According to LDA+U, NiPtO$_4$ (space group P$\bar{3}$m1) (superlattice with a 2 + 2 repeat) has a computed VBM–CBM gap of 0.18 eV.
According to HSE12, DyCo2BC (space group I4mm) has a computed VBM–CBM gap of 0.00 eV.
At the HSE03 level, Sr$_2$Ag$_4$ZnGe$_3$ (space group P$\bar{4}$m2) shows a computed VBM–CBM gap of 0.00 eV.
According to HSE06, Nb$_2$Mo$_5$W$_5$ (space group P2/c) (superlattice with a 2 + 2 repeat) has a computed VBM–CBM gap of 0.00 eV.
According to r²SCAN, epsilon1-Cu$_3$Ge has a computed VBM–CBM gap of 0.00 eV.
At the PBEsol level, CoGe$_2$ (space group I4/mcm) shows a computed VBM–CBM gap of 0.00 eV. In the lab, CoGe2 (phase not stated) shows a band gap of 0 eV (metallic, no gap).
At the DSH level, Cu$_2$ScAlO$_4$ (space group R$\bar{3}$m) (superlattice with a 1 + 1 repeat) shows a computed VBM–CBM gap of 4.12 eV.
At the r²SCAN level, Co$_3$Ru$_3$Al$_5$Ge (space group Cmm2) (superlattice with a 1 + 1 repeat) shows a computed VBM–CBM gap of 0.00 eV.
At the HSE06 level, LaNiGe2 (space group Cmcm) shows a computed VBM–CBM gap of 0.00 eV.
At the PBEsol level, Sr$_2$SiGeO$_6$ (space group Pmma) (superlattice with a 2 + 2 repeat) shows a computed VBM–CBM gap of 1.04 eV.
At the AM05 level, Ta$_2$Zn$_3$Pt$_3$ (space group Pmc2$_1$) (superlattice with a 2 + 2 repeat) shows a computed VBM–CBM gap of 0.00 eV.
At the PBEsol level, HfZrNi2Ge4 (space group P4mm) shows a computed VBM–CBM gap of 0.00 eV.
At the PBEsol level, Mn$_2$CoAl (space group F$\bar{4}$3m) (remark: doubtful) shows a computed VBM–CBM gap of 0.00 eV.
At the HSE06 level, LaCuAuGaGe (space group P$\bar{4}$m2) (superlattice with a 2 + 2 repeat) shows a computed VBM–CBM gap of 0.00 eV.
According to LDA, NiCo$_3$Al$_2$ (space group P4/mmm) has a computed VBM–CBM gap of 0.00 eV.
At the HSE12s level, AgAuIn$_4$ (space group P$\bar{3}$m1) (superlattice with a 2 + 2 repeat) shows a computed VBM–CBM gap of 0.00 eV.
According to DSH, Ba2Sr2SbBiO (space group I4mm) (1 + 1 superlattice) has a computed VBM–CBM gap of 1.16 eV.
According to PBEsol, La$_2$Rh$_2$B$_2$CN (space group P4mm) (superlattice with a 1 + 1 repeat) has a computed VBM–CBM gap of 0.00 eV.
At the MS-B86bl level, GdRh$_3$C (space group Pm$\bar{3}$m) shows a computed VBM–CBM gap of 0.00 eV. In the lab, it shows a band gap of 0 eV (metallic, no gap).
At the PBEsol level, D022 NbPd$_3$ (space group I4/mmm) shows a computed VBM–CBM gap of 0.00 eV.
At the PBEsol level, SrMgNiPdSi$_2$ (space group P2/m) (superlattice with a 1 + 1 repeat) shows a computed VBM–CBM gap of 0.00 eV.
At the r²SCAN level, LiLa$_2$AuO$_2$TeS (space group Pmm2) (superlattice with a 1 + 1 repeat) shows a computed VBM–CBM gap of 1.42 eV.
At the DD-PBE0 level, TaCdZnN3 (space group Cm, monoclinic) (periodic 2/2 multilayer) shows a computed VBM–CBM gap of 2.56 eV.
According to HSEsol, SiGe (space group P2$_1$) (superlattice with a 4 + 4 repeat) has a computed VBM–CBM gap of 1.41 eV. Measurements on Si0.5Ge0.5 (alloy, amorphous) find an optical gap of 1.43 eV (film, hydrogenated a-Si,Ge:H, about 50 at.% Ge, magnetron sputtered, Tauc plot).
According to optB86b-vdW, Cd$_2$HfAlPd$_4$ (space group P4/nmm) (superlattice with a 2 + 2 repeat) has a computed VBM–CBM gap of 0.00 eV.
At the LAK level, Ni$_4$In$_3$Sn$_3$ (space group P2/m) (superlattice with a 1 + 1 repeat) shows a computed VBM–CBM gap of 0.00 eV.
At the r²SCAN level, AgCuAuInBi$_2$ (space group Pm) (superlattice with a 2 + 2 repeat) shows a computed VBM–CBM gap of 0.00 eV.
According to HSE06, CsRb3Pt2Bi4 (space group Amm2) has a computed VBM–CBM gap of 0.80 eV.
According to HSE06, Ir$_2$Rh$_4$Al$_3$Ga$_3$ (space group Pmmm) (superlattice with a 2 + 2 repeat) has a computed VBM–CBM gap of 0.00 eV.
At the PBEsol level, Mg2YLuAu4Zn4 (space group P2/c) (2 + 2 superlattice) shows a computed VBM–CBM gap of 0.00 eV.
According to PBEsol, BaCoRhAsP (space group C222) (superlattice with a 1 + 1 repeat) has a computed VBM–CBM gap of 0.00 eV.
According to HSE06, Ta4ReWMnCr (space group Pmm2) (1 + 1 superlattice) has a computed VBM–CBM gap of 0.00 eV.